Simulation summary

Task: estimate the HSE result for FeAsO4 (Cmmm).
Answer: heat of formation -1.40 eV per atom
When FeAsO4 (P21/c) is measured, the formation enthalpy is -899 kJ/mol (298.15 K, calorimetry).